Computed values

crystal  symmetry  system  functional  remark  result  measured
L21 Co₂NbGa  -  -  r2SCAN+DMFT at 600 K with a fixed double counting, paramagnetic, with an assumed rate for phonons  -  electrical resistivity at 600 K from dynamical mean-field theory 143.4 micro-ohm cm  -
MnScO3  P21/c  -  r²SCAN  -  mean free path above which phonons carry half of the heat at 300 K (Boltzmann transport, r²SCAN) 4.6 nm; four-phonon contribution to the total scattering rate of heat-carrying phonons at 300 K (BTE, r2SCAN) 17.4 %  -
Cu2GaS3  Cc  -  r²SCAN  without scattering by electrons; metallic, and in good metals electrons carry most of the heat; the lattice part leaves out scattering by electrons, so may be too high  aa component of the lattice thermal conductivity tensor at 300 K (BTE with r2SCAN force constants) 17.11 W/(m K); lattice thermal conductivity along the b axis at 300 K (BTE, r2SCAN) 16.20 W/(m K); c-axis phonon thermal conductivity κph at T = 300 K (Boltzmann transport equation, r²SCAN meta-GGA) 18.31 W/(m K); κL (avg., isotopically pure, 300 K, r2SCAN-BTE) 17.18 W/(m K); highest principal lattice thermal conductivity (LTC) at 300 K from an r2SCAN phonon BTE calculation 18.56 W/(m K)  -
calcium manganese silicide CaMnSi  P4/nmm, No. 129  -  r²SCAN  -  volume per atom 21 Å³/atom  volume 20.82 Å³/atom (diffraction)
GdNiAl intermetallic  P-62m, No. 189  (20-21) surface  r²SCAN  -  surface energy γ 1.4 J/m2  -
Sc₂Zr intermetallic  C2/m, No. 12  -  r²SCAN  -  formation enthalpy 0.0 eV per atom  -
chalcopyrite ZnSiSb₂  -  temperature: 300  Boltzmann equation in PBEsol  -  average lattice thermal conductivity at 300 K from the Boltzmann transport equation (PBEsol) 17.03 W/(m K); lattice thermal conductivity along the least conductive direction at 300 K (BTE, PBEsol) 16.11 W/(m K); ratio of κph in the most conductive direction to that in the least conductive (300 K, Boltzmann equation, PBEsol) 1.08; average phonon linewidth-to-frequency ratio at 300 K from the Boltzmann transport equation with PBEsol 0.66 %; relative contribution of phonon coherences to the lattice thermal conductivity at 300 K (BTE, PBEsol) 0.65 %  -
Cu2MgSiTe4  I-42m  -  r2SCAN+rVV10  -  magnetization M 0.0 Bohr magnetons per atom  -
Ag₂HgGeSe₂S₂  C2, No. 5  -  strained cells' stresses (r2SCAN)  -  longitudinal elastic modulus (AMSET input) 67 GPa  -
lithium magnesium gallium selenide LiMg₂GaSe₄  I-42m, No. 121  -  DD-r2SCANH with spin-orbit coupling  -  computed band gap 4.1 eV  -
Sr3B2S6  C2/c  -  r²SCAN  -  compression modulus 39 GPa  -
magnesium gallium fluoride MgGaF₅  C222₁, No. 20  (1 3 0) surface  r²SCAN  -  IP 9.7 eV  -